Computed values

According to r2SCAN, Ca2Pt4AgSi3 in P-4m2 has an imaginary part of the interband dielectric function at 3 eV of 8.4 and an imaginary part of the interband dielectric function at 5 eV of 5.7.
At the r2SCAN level, SrMg$_3$Pd in Pm-3m shows a volume-specific absorption cross-section σ$_{abs}$/V of a small sphere in H₂O (400–700 nm) of 25 μm²/μm³ and a volume-specific absorption cross-section σ$_{abs}$/V of a small sphere in H₂O (700–1350 nm) of 10 μm²/μm³.
According to r2SCAN, ScZr$_2$InB in P4/mmm has a d$_{NN}$(Sc–B) of 2.32 Å, a d$_{NN}$(Zr–B) of 2.33 Å and a d$_{NN}$(Zr–In) of 3.29 Å.
According to r2SCAN, Ag3Al5 in C2/m has an elastic modulus c$_{46}$ of -12.2 GPa.
According to r2SCAN, Y$_3$GaS$_2$ in Immm has a ΔE$_f$ of -1.79 eV per atom.
According to r2SCAN, Ba$_3$CaAm$_2$O$_9$ in P-3m1 has a barium 5p occupation number per atom of 5.9, an occupied Ba 5p band center relative to the valence band maximum of -11.84 eV, an americium 6d occupation number per atom of 1.6, an occupied Am 6d band center relative to the valence band maximum of -3.43 eV, an americium 5f occupation number per atom of 5.8 and an occupied Am 5f band center relative to the valence band maximum of -1.32 eV.
According to r²SCAN+U+rVV10, NiC$_4$O$_4$·4H$_2$O in C2/c has a cell volume per atom of 8.9 Å³/atom. As measured, it has a volume of 9.29 Å³/atom (298 K, diffraction).
At the r2SCAN level, In$_2$TiO$_5$ in Pnma shows a modulus of elasticity in shear of 81.5 GPa, an E-modulus of 213 GPa, a Poisson's ratio of 0.31, a density of 6.23 g/cm³, a bulk modulus B of 180 GPa and a universal anisotropy index A^U of 0.08. When it is measured, the density is 6280 kg/m³.